crystal; space group; system; functional; remark; formation enthalpy [eV/atom]; measured
rhombohedral As2 Bi1 In1; R3m; -; DFT-PBEsol; -; 0.04; -
tetragonal Br1 Ce1 Se1; P4/nmm; -; SevenNet-l3i5 (machine-learned potential); -; -1.75; -
fluorite-type SnO2; Fm-3m; -; r²SCAN+D3(BJ)-ATM; -; -1.64; SnO2 (P42/mnm): formation enthalpy -138.7 kcal/mol (298 K, CO/CO2 equilibrium)
tetragonal Bi1 Ni1 Rh1 Sb1 Sr1; P4/nmm; 1 + 1 superlattice; SevenNet-l3i5 (machine-learned potential); -; -0.54; -
monoclinic As1 Li2 P1 S2 Se2; Pm; 3 + 3 superlattice; DFT-PBEsol; -; -0.62; -
trigonal In1 Sc1 Te2; P3̄m1; 3 + 3 superlattice; DFT-r2SCAN; -; -0.91; -
NaCuMnSe2; P3m1; -; BEEF-vdW; -; -0.62; -
cubic Nb3 Sb1; Pm3̄n; -; DFT-HSE06; -; -0.44; -
cubic Ag1 Cu1 Ga1 Sc1; F4̄3m; -; PET-MAD-S 1.6 (machine-learned potential); -; -0.31; -
hexagonal Ir3 Nb1; P6₃/mmc; -; DFT-r2SCAN; -; -0.68; -
Sr2CaNBi; P4/mmm; -; DFT-r2SCAN; -; -1.12; -
MoIr3; P63/mmc; -; MS2; doubtful: it includes the strain energy of another functional's geometry; -0.34; -
tetragonal Co2 Ta1 Ti1; P4/mmm; 1 + 1 superlattice; DFT-PBEsol; -; -0.25; -
orthorhombic Cd1 Cs1 La1 S3; Cmcm; -; DFT-r2SCAN; -; -1.73; -
At2 Sn1; -; 2D sheet; PET-MAD-S 1.6 (machine-learned potential); doubtful: it includes the strain energy of another functional's geometry; -0.47; -
monoclinic ordered KIn₀.₅Ga₀.₅S₂; C2; 1 + 1 superlattice; DFT-PBEsol; -; -0.93; -
monoclinic La2 O2 S1 Te1; C2/m; 4 + 4 superlattice; DFT-r2SCAN; -; -2.79; -
hexagonal Ca1 Fe1 Ni3 Ru1; P6/mmm; 1 + 1 superlattice; OFR2; doubtful: it includes the strain energy of another functional's geometry; 0.07; -
tetragonal Al1 Ta2 W1; P4/mmm; -; DFT (LDA); doubtful: it includes the strain energy of another functional's geometry; -0.09; -
orthorhombic Ag1 As1 In3 Sb1 Se2; Pmm2; 3 + 3 superlattice; AM05; doubtful: it includes the strain energy of another functional's geometry; -0.26; -
orthorhombic Mo1 Ru2 Si2 Ta1; Pmm2; 2 + 2 superlattice; DFT-r2SCAN; -; -0.44; -
L12 TiPt₃; Pm3̄m; -; MS-B86bl; doubtful: it includes the strain energy of another functional's geometry; -0.94; -
marcasite-type RuN₂; -; -; RPA@r²SCAN; -; 0.46; -
Ti6AlSn; P-3m1; 2 + 2 superlattice; DFT-r2SCAN; -; -0.31; -
orthorhombic Ni4 W1; Immm; -; DFT-PBEsol; -; -0.02; -
tetragonal Al2 Cu2 Rh1; P4/n; 2 + 2 superlattice; DFT-r2SCAN; -; -0.44; -
monoclinic La2 S3; P2₁/m; -; PET-OMat-S (machine-learned potential); -; -2.15; La2.667S4 (alloy, I-43d): formation enthalpy -1613 kJ/mol
tetragonal Ga4 Nd1 Sb2 Y1; P4/mmm; 2 + 2 superlattice; DFT-PBEsol; doubtful: the cells may be in different spin or electronic states, so their differences needn't come from the stated change; -0.56; -
V4PdIn; Cmmm; -; DFT-r2SCAN; -; -0.14; -
rhombohedral Pt2 Se6 Ti1; R3̄; -; r²SCAN+D3(BJ); -; -0.66; -
Bi2TaNbO8; P2; 1 + 1 superlattice; DFT (LDA); doubtful: it includes the strain energy of another functional's geometry; -2.50; -
monoclinic Al1 In1 N1 Ti2; P2/c; 2 + 2 superlattice; PET-OMat-S (machine-learned potential); -; -0.86; -